Crystal, Space group, experiment, Method, V/N [Å3/atom]
tetragonal BiOI, P4/nmm, "volume = 24.34 Å³/atom (295 K, diffraction)", rVV10, 25.6